Formula	Space group	Case	Theory	Remark	Result	measured
trigonal Be2Zn4SSe5	P3m1	-	r2SCAN+rVV10	-	theoretical largest energy gap near the Fermi level 2.385 eV; theoretical HOMO-LUMO gap 2.385 eV	-
trigonal SrRh2P2	P3221	-	HSE	-	theoretical largest energy gap near the Fermi level 0.439 eV; theoretical HOMO-LUMO gap 0.439 eV	-
monoclinic PbCd3S4	Pm	neutral O interstitial, cell size N_atoms = 32	HSE	-	theoretical largest energy gap near the Fermi level 1.167 eV; theoretical HOMO-LUMO gap 0.188 eV	-
tetragonal InSb2O4Br	P4/mmm	Cl replacing Br, substitution level 1/4	HSE12s	-	theoretical largest energy gap near the Fermi level 1.898 eV; theoretical HOMO-LUMO gap 1.898 eV	-
tetragonal Ba3SiO5 (tribarium silicate)	I4/mcm	Mn replacing Si, substitution level 1/4	HSE	-	theoretical largest energy gap near the Fermi level 3.037 eV; theoretical HOMO-LUMO gap 3.037 eV; net μ_spin per cell 3 Bohr magnetons; largest atomic spin magnetic moment 2.458 Bohr magnetons	-
Sr2RuFeO6	C2/m	neutral Fe vacancy, 40-atom cell	M08-SO	doubtful	theoretical largest energy gap near the Fermi level 2.337 eV; theoretical HOMO-LUMO gap 2.337 eV	-
In3GaAs3Sb	Pmm2	-	HSE12	-	theoretical largest energy gap near the Fermi level 0.457 eV; theoretical HOMO-LUMO gap 0.457 eV	-
Hg2Zn4S5Se	P3m1	Ga substituting for Hg (site 1 of 2), 1 in 6	GGA-PBEsol	-	theoretical largest energy gap near the Fermi level 0.350 eV; theoretical HOMO-LUMO gap 0.000 eV	-
orthorhombic GeSi7	Pmm2	B replacing Si (site 2 of 5), substitution level 1/28	HSE	-	theoretical largest energy gap near the Fermi level 0.666 eV; theoretical HOMO-LUMO gap 0.000 eV	-
rhombohedral Ba2LaRuO6	R-3	Ca replacing Ba, substitution level 1/6	r2SCAN+rVV10	not the ground state	theoretical largest energy gap near the Fermi level 1.016 eV; theoretical HOMO-LUMO gap 1.016 eV	-
orthorhombic Ba2MnS3	Pnma	Al replacing Mn, 25% Al substitution	r2SCAN+rVV10	not the ground state; doubtful: the moment doesn't fit the electron count, so bands are partly filled on this k-mesh	theoretical largest energy gap near the Fermi level 0.874 eV; theoretical HOMO-LUMO gap 0.000 eV	-
SnSSe	I212121	As substituting for Se, 25% As	HSE	-	theoretical largest energy gap near the Fermi level 1.621 eV; theoretical HOMO-LUMO gap 1.621 eV; net μ_spin per cell 1 Bohr magnetons; largest atomic spin magnetic moment 0.544 Bohr magnetons	SnSSe (alloy, P-3m1): band gap 1.59 eV (nanostructure, diffuse reflectance)